DFT results

HISS run on YAgHfS4 (space group Imma) finished: calculated smallest direct gap = 2.096 eV
PBEsol+D3(BJ) run on cubic LiZnSb finished: calculated smallest direct gap = 0.647 eV
DFT (PBEsol) run on Ag2GeS3 (space group Cmc21) finished: calculated smallest direct gap = 0.558 eV [measured: smallest direct gap 2.13 eV (powder, UV-vis diffuse reflectance)]
GW (G0W0@r2SCAN) run on 2H-WS₂ (space group P6₃/mmc, hexagonal) finished: calculated smallest direct gap = 2.343 eV [measured: smallest direct gap 1.97 eV (roughly, as the A exciton's energy, at an unstated temperature, by spectroscopic ellipsometry, on exfoliated multilayer flakes)]
HSEsol run on As2 Fe1 (space group Pnnm, orthorhombic), at a pressure of 2 GPa (remark: doubtful: the k-points may have missed a band edge, or a crossing of bands) finished: calculated smallest direct gap = 1.714 eV
DFT (r2SCAN) run on Br1 Cl5 Cs2 Pb2 (space group Cm, monoclinic) finished: calculated smallest direct gap = 3.645 eV
B3PW91 run on Be1 S1 (space group P3̄m1, trigonal) finished: calculated smallest direct gap = 6.204 eV
hybrid DFT (HSE06) run on Ag3 As1 S4 (space group I4̄2m, tetragonal) finished: calculated smallest direct gap = 1.631 eV
DFT-LDA run on NaSnAs (space group P63mc) (remark: doubtful: the gap is so narrow that the bands may be crossed or inverted) finished: calculated smallest direct gap = 0.398 eV [measured: smallest direct gap 0.76 eV (powder, diffuse reflectance)]
PBE0 run on Be1 Ca1 F4 (space group I4₁/a, tetragonal), +1.8% [110]/[001] shear strain finished: calculated smallest direct gap = 11.14 eV, strain-induced change in total energy = 0.469 meV per atom, stress in shear = 0.761 GPa
hybrid DFT (HSE06) run on foordite SnNb₂O₆, -4.5% (001) biaxial strain, out-of-plane dimension fixed finished: calculated smallest direct gap = 2.268 eV
HSE06+D3(BJ) run on NSe2O (space group P-1) finished: calculated smallest direct gap = 2.101 eV
DFT-LDA run on tetragonal scheelite BiVO₄, uniaxial strain ε = +1% along [001] finished: calculated smallest direct gap = 2.123 eV
hybrid DFT (HSE06) run on B2 O4 Sr1 (space group Cccm, orthorhombic), at the lattice parameters of CaB₂O₄ finished: calculated smallest direct gap = 7.566 eV
hybrid DFT (HSE06) run on Ag1 F6 Rb2 Rh1 (space group Fm3̄m, cubic) finished: calculated smallest direct gap = 3.859 eV
DFT (PBEsol) run on Ag1 Br2 Li4 N1 (space group R3̄m, rhombohedral) finished: calculated smallest direct gap = 0.630 eV
DFT-LDA run on F1 La1 Se1 (space group R3̄m, rhombohedral), at the lattice parameters of LaSF finished: calculated smallest direct gap = 2.605 eV [measured: unstrained F1 La1 Se1 (P4/nmm): band gap 2.3 eV (powder, diffuse reflectance)]
DFT-LDA run on Ga3 Ge3 S2 Sb3 Se1 (space group P31m, trigonal), uniaxial strain ε = -2% along [112̄0] finished: calculated smallest direct gap = 0.211 eV
hybrid DFT (HSE06) run on Mg2Hg2ZnS5 (space group R3m), on the lattice of Cd2Hg2ZnS5 finished: calculated smallest direct gap = 1.396 eV
GW (G0W0@r2SCAN) run on Sc2ZnSnO6 (space group R3), +2% uniaxial strain along [0001], other dimensions held finished: calculated smallest direct gap = 5.003 eV
DFT (r2SCAN) run on CuAu-ordered GaAlN₂ (space group P4̄m2, tetragonal), at a pressure of 12 GPa finished: calculated smallest direct gap = 3.771 eV
GW (G0W0@PBEsol) run on Ir1 Nb1 Pb1 (space group F4̄3m, cubic) finished: calculated smallest direct gap = 1.845 eV
hybrid DFT (HSE06) run on LuSc3S4F4 (space group I4mm), +2.25% biaxial strain in the (110) plane finished: calculated smallest direct gap = 1.589 eV, strain-induced change in total energy = 7.020 meV per atom, direction-averaged in-plane stress σip (positive for tension) = 3.214 GPa
rVV10 run on F (space group I4/m, tetragonal), at a pressure of 0.5 GPa finished: calculated smallest direct gap = 2.679 eV
hybrid DFT (HSE06) run on CaInGaTe2S2 (space group P1) finished: calculated smallest direct gap = 2.914 eV
DFT-LDA run on cubic ZnS finished: calculated smallest direct gap = 2.161 eV [measured: band gap 3.6 eV (sphalerite)]
mBEEF run on Be2CdZn2S5 (space group R3m), at 12 GPa finished: calculated smallest direct gap = 3.088 eV
HSE06+D3(BJ) run on Br3 Hg1 Li1 (space group C2/m, monoclinic), under biaxial strain of -1% in the (001) plane finished: calculated smallest direct gap = 3.031 eV, strain-induced change in total energy = 0.524 meV per atom, direction-averaged in-plane stress σip (positive for tension) = -0.308 GPa
hybrid DFT (HSE06) run on S1 Se1 Te2 Zn4 (space group Cm, monoclinic) finished: calculated smallest direct gap = 1.349 eV
evGW@r2SCAN run on Al1 Cl8 In1 Y2 (space group P1̄, triclinic) finished: calculated smallest direct gap = 5.053 eV
GLLB-SC run on O3 W1 (space group Pm3̄m, cubic), +6.75% [001]/[110] shear strain finished: calculated smallest direct gap = 2.902 eV [measured: unstrained O3 W1 (P21/c): smallest direct gap 3.5 eV (direct optical gap, photoelectrochemical)]
RS-DDH run on CaFe2O4-type SrSc₂O₄ finished: calculated smallest direct gap = 5.846 eV